First-principles data

monoclinic Ta2PdS6 in C2/m, nanosheet, layer count 1 by PBE+D3(BJ) -> work function 5.55 eV
rhombohedral CoPd in R-3m by GGA-PBEsol -> lattice constant a 2.639 Å, lattice constant c 12.67 Å, density 10.78 g/cm³, mean distance to the nearest neighbour 2.604 Å, shortest distance between two atoms 2.604 Å
W2MoS3Se3 in Cm, sheet, 1 layer by r2SCAN+rVV10 (remark: doubtful) -> ionization energy 5.77 eV
tetragonal La3In4I in I4/mcm by GGA-PBEsol -> volume 28.5 Å³/atom
SnO2, (110) film, about 7 Å thick by HSEsol -> calculated smallest direct gap 2.966 eV
tetragonal LiTiO2 in P4/mmm, (110)-oriented surface, 10.5 Å slab by GGA-PBE -> mean distance to the nearest neighbour 1.989 Å, distance between the film's outermost nuclei 8.518 Å, shortest distance between two atoms 1.981 Å
monoclinic MgSn2O3 in P21/m, (010)-oriented surface, 6.0 Å slab by LAK -> electron affinity 2.98 eV
rhombohedral BP in R-3m, (11-20)-oriented surface, 4.8 Å slab by GGA-PBE -> surface energy 1.98 J/m2
trigonal InGaSSe in P3m1, nanosheet, 3-layer by PBE+D3(BJ) -> mean electron effective mass 0.19 m_e
orthorhombic NiGe in Pnma by DFT-LDA (remark: doubtful: it includes the strain energy of another functional's geometry) -> formation energy -0.39 eV/atom
rhombohedral Ga5As4Sb in R3m by GGA-PBE -> formation energy -0.29 eV/atom
rhombohedral NiCO3 in R-3c by GGA-PBE -> largest spin moment on one atom 1.555 μB; vs lab value: ordered moment = 1.9 μB (for Ni, at 4.5 K, by neutron diffraction, on a powder)